Simulation summary

With HSE12s, we obtain for CoWF6 (R-3) (remark: doubtful) a computed band gap of 2.35 eV.
Calculations on Zr2AuGa (Pmm2) with HSE12s+SOC yield a computed band gap of 0.00 eV.
Calculations on FrK2F3 (P-3m1) with SG4 yield a computed band gap of 5.27 eV.
With MS-PBEl, we obtain for Re5Ga (Cmmm) a computed band gap of 0.00 eV.
With PBEsol+DMFT, we obtain for Mn2CoSn (F-43m) (uniaxial strain ∥ [111]: +1.2%) a computed band gap of 0.00 eV.
With HSE06 hybrid DFT, we obtain for PdAuNi2Sn8 (I4/mmm) a computed band gap of 0.00 eV.
Calculations on Al2GeTe (I-42d) with DD-PBE0 yield a computed band gap of 1.54 eV.
With GW (G₀W₀@PBE), we obtain for ZrSnO4 (Cmmm) (at 2 GPa) a computed band gap of 3.89 eV.
Calculations on Ba3Y4O9 (R-3) with HSE06 hybrid DFT yield a computed band gap of 5.01 eV. When Ba3Y4O9 (R3) is measured, the band gap is 5.59 eV (powder, diffuse reflectance).
With LDA+U, we obtain for ordered Ba0.5Sr0.5WO4 (I-4m2) a computed band gap of 4.47 eV.
With HSE06 hybrid DFT, we obtain for CN (Pnnm) a computed band gap of 5.36 eV.
Calculations on Cs2HgCl (Cmcm) with r2SCAN meta-GGA yield a computed band gap of 0.00 eV.
Calculations on NaAlPb2O6 (R3) with HSE06 hybrid DFT yield a computed band gap of 1.82 eV.
Calculations on ScFeO3 (Amm2) with HSE06 hybrid DFT (remark: not the ground state) yield a computed band gap of 2.65 eV.
With r2SCAN meta-GGA, we obtain for ordered Hg0.5Cd0.5S0.5Se0.5 (P6_3mc) a computed band gap of 0.21 eV.
With rev-vdW-DF2, we obtain for FeSi2 (P4/mmm) (-2.4% biaxial strain in the (001) plane, other dimensions held) a computed band gap of 0.00 eV. In the lab, unstrained FeSi2 (orthorhombic β, Cmce) shows a band gap of 0.85 eV (298 K, direct).
With revPBE0, we obtain for CsPS3 (Immm) a computed band gap of 3.87 eV.
With HSE06 hybrid DFT, we obtain for Hf2ZrNbN4 (P-6m2) a computed band gap of 0.00 eV.
Calculations on CdZnS2 (P63mc) with DFT-LDA yield a computed band gap of 1.06 eV.
With HSE06 hybrid DFT, we obtain for K2YBiSe3S (Pm) a computed band gap of 2.62 eV.
With HSE12, we obtain for TiRuTe (F-43m) a computed band gap of 1.94 eV.
With optB88-vdW, we obtain for Pd5AgSe (P4/mmm) a computed band gap of 0.00 eV.
With r2SCAN+D3(BJ)-ATM, we obtain for Y2SiGeO7 (P2_1/m) a computed band gap of 5.07 eV.
Calculations on In2AlGaSe4 (Cm) with optB86b-vdW yield a computed band gap of 0.91 eV.
Calculations on V2B3 (Cmcm) (+1% biaxial strain in the (001) plane) with HSE06 hybrid DFT yield a computed band gap of 0.00 eV.
Calculations on Sr2SnO2SeS (Cm) (under biaxial strain of +1% in the (100) plane) with HSE06 hybrid DFT yield a computed band gap of 3.02 eV.
Calculations on h-BN (P63/mmc) (+3% shear strain between [0001] and [1-100]) with evGW@r2SCAN yield a computed band gap of 6.69 eV. Experimentally, unstrained BN (hexagonal (α-BN), P63/mmc) has a band gap of 6.0 eV (approximate).
Calculations on Nb3CuAu2Zn6 (Cmmm) (uniaxial strain ∥ [010]: -1.2%) with HISS+SOC yield a computed band gap of 0.00 eV.
With B1WC, we obtain for Ba2LaRuO6 (R-3) (uniaxial strain ∥ [0001]: -1%) (remark: not the ground state) a computed band gap of 1.88 eV.
With HSE06 hybrid DFT, we obtain for ordered Mo0.75W0.25O3 (Cm) (under biaxial strain of -2.4% in the (001) plane) a computed band gap of 1.86 eV.
With DD-RSH-CAM, we obtain for Cs2SeI4 (I4/mmm) a computed band gap of 3.58 eV.
With GGA-PBEsol, we obtain for CsMgBeF5 (P1) a computed band gap of 6.23 eV.